Computed values

Calculations on BaNiGe [Pnma, no. 62] with r2SCAN meta-GGA yield an atomic volume of 25 A^3/atom. In experiments on BaNiGe (Pnma), the volume is 25.03 Å³/atom (293 K, diffraction).

With GGA-PBEsol, we obtain for Na2LiPSe4 [I-4] an atomic volume of 24 A^3/atom.

With GGA-PBEsol, we obtain for Sc4MnAl3 [P4/mmm, no. 123] an atomic volume of 18 A^3/atom.

Calculations on LaAt3 [Cmcm, no. 63] with rVV10 yield an atomic volume of 43 A^3/atom.

With r2SCAN meta-GGA, we obtain for VIn4 [Im-3m] an atomic volume of 25 A^3/atom.

Calculations on copper cadmium germanium selenide (Cu2CdGeSe4) [Pmn21, no. 31] with PET-OMat-S (machine-learned potential) yield an atomic volume of 24 A^3/atom.

Calculations on MgS [F-43m] with GGA-PBEsol yield an atomic volume of 23 A^3/atom. In experiments on MgS (Fm-3m), the volume is 17.61 Å³/atom (diffraction).

With GGA-PBEsol, we obtain for Cs2CoS2F [P-3m1, no. 164] an atomic volume of 21 A^3/atom.

Calculations on LaVN2 [P3121, no. 152] with PET-OMat-S (machine-learned potential) yield an atomic volume of 15 A^3/atom.

With PET-OMat-S (machine-learned potential), we obtain for TiTaCo2Al4 [P4mm, no. 99] an atomic volume of 15 A^3/atom.

With EAM (force field), we obtain for FeCo3Ni2 [P3m1, no. 156] an atomic volume of 11 A^3/atom.

Calculations on Rh3Ni7 [C2/m] with MACE-MPA-0 (machine-learned potential) yield an atomic volume of 12 A^3/atom.

Calculations on Co5PdCu2O2 [I4/mmm, no. 139] with r2SCAN meta-GGA yield an atomic volume of 12 A^3/atom.

With GGA-PBEsol, we obtain for Nb2MoGe6 [C222, no. 21] an atomic volume of 16 A^3/atom.

With r²SCAN+rVV10, we obtain for Y2Zn2Al [P4/mbm, no. 127] an atomic volume of 21 A^3/atom.

Calculations on lutetium niobate (LuNbO4) [P2/c, no. 13] with r2SCAN meta-GGA yield an atomic volume of 12 A^3/atom.

Calculations on ordered Hf0.5Zr0.5As0.5P0.5 [P-3m1, no. 164] with MACE-MPA-0 (machine-learned potential) yield an atomic volume of 19 A^3/atom.

With PET-OMat-S (machine-learned potential), we obtain for GaAl2AsSb2 [Cm, no. 8] an atomic volume of 28 A^3/atom.

Calculations on γ′-TiCo3 with r2SCAN meta-GGA (remark: doubtful) yield an atomic volume of 12 A^3/atom. As measured, it has a volume of 11.80 Å³/atom (diffraction).

With PET-OMat-S (machine-learned potential), we obtain for Sc3TiNi3Pd [C2/c, no. 15] an atomic volume of 16 A^3/atom.

Calculations on Dy2Pd2Cd [P4/mbm, no. 127] with r2SCAN meta-GGA (remark: doubtful: the cell isn't fully relaxed) yield an atomic volume of 22 A^3/atom.

With r2SCAN meta-GGA, we obtain for SrSn2Se3 [Pmc21, no. 26] an atomic volume of 29 A^3/atom.

Calculations on VCo2 [C2/m] with MACE-MPA-0 (machine-learned potential) yield an atomic volume of 11 A^3/atom.

Calculations on ordered In0.5Ga0.5S [I4/mcm, no. 140] with PET-OMat-S (machine-learned potential) yield an atomic volume of 24 A^3/atom.

With rVV10, we obtain for tin(II) sulfide (SnS) [Cmc21, no. 36] an atomic volume of 26 A^3/atom. When SnS (Pnma) is measured, the volume is 24.19 Å³/atom (diffraction).

With GGA-PBEsol, we obtain for MoIr2Co [I4/mmm, no. 139] an atomic volume of 13 A^3/atom.

With PET-OMat-S (machine-learned potential), we obtain for CaMnRuSi2 [I-4m2, no. 119] an atomic volume of 17 A^3/atom.

Calculations on Ti4IrCo [P4/mmm, no. 123] with PET-OMat-S (machine-learned potential) yield an atomic volume of 15 A^3/atom.

With GGA-PBEsol, we obtain for auric oxide (Au2O3) [Fdd2, no. 43] an atomic volume of 13 A^3/atom. When Au2O3 (Fdd2) is measured, the volume is 12.95 Å³/atom (diffraction).

Calculations on Pd4Au4Bi [I4/mmm, no. 139] with r²SCAN+SOC yield an atomic volume of 17 A^3/atom.

Calculations on TaNbSbO7F [Amm2, no. 38] with r2SCAN meta-GGA yield an atomic volume of 12 A^3/atom.

Calculations on Mg2NiAg [P4/mmm, no. 123] with PET-OMat-S (machine-learned potential) yield an atomic volume of 16 A^3/atom.